Calculated properties

K2Li3FeS4 (C222, #21); r²SCAN; formation energy: -1.3 eV per atom
NaMnO2 (P4/mmm, #123); r²SCAN+U; shear modulus: 68.1 GPa; Young's modulus: 169 GPa
Cs5LiSb2 (P63/mmc, #194); PBE; volume: 53 Å³ per atom
LiOH·2H2O (Pm); r²SCAN+D4; formation energy: -1.2 eV per atom
BaPt2 (Fd-3m, #227); PBE; volume: 22 Å³ per atom
BaTeO3 (P21/m, #11); r²SCAN+rVV10; formation energy: -2.2 eV per atom
AgSnSe2 (R-3m); r²SCAN; volume: 23 Å³ per atom
CsLi2AsS4 (I-42m); PBEsol; formation energy: -0.8 eV per atom
RbNbO3 (I4/m); r²SCAN; density: 2.56 g/cm³; energy above competing phases: 162 meV/atom; cohesive energy: 5.71 eV/atom
Li2ZnSi (F-43m, #216); r²SCAN; volume: 14 Å³ per atom [measured: Li2ZnSi (P-3m1): volume 16.06 Å³/atom (diffraction)]
RhO(OH) (Pmn21); r²SCAN; volume: 8 Å³ per atom
Rb2MnVCl6 (Fm-3m, #225); PBE; density: 3.18 g/cm³; energy above competing phases: 51 meV/atom; cohesive energy: 3.44 eV/atom
Ba4CrCoAs4 (P-1); r²SCAN; net magnetic moment: 0.0 μB per atom
NaMo2O4 (P-1, #2); r²SCAN+rVV10; density: 5.49 g/cm³; energy above competing phases: 37 meV/atom; cohesive energy: 5.55 eV/atom
V3AsN (Cmcm, #63); r²SCAN; largest atomic moment: 0.93 μB; magnetisation: 0.00 T; size of the spin polarisation at Fermi level: 0.0 %; lead of parallel spins over the best other order: -15 meV per magnetic atom
Rb2CaFeH6 (Fm-3m, #225); PBE; volume: 13 Å³ per atom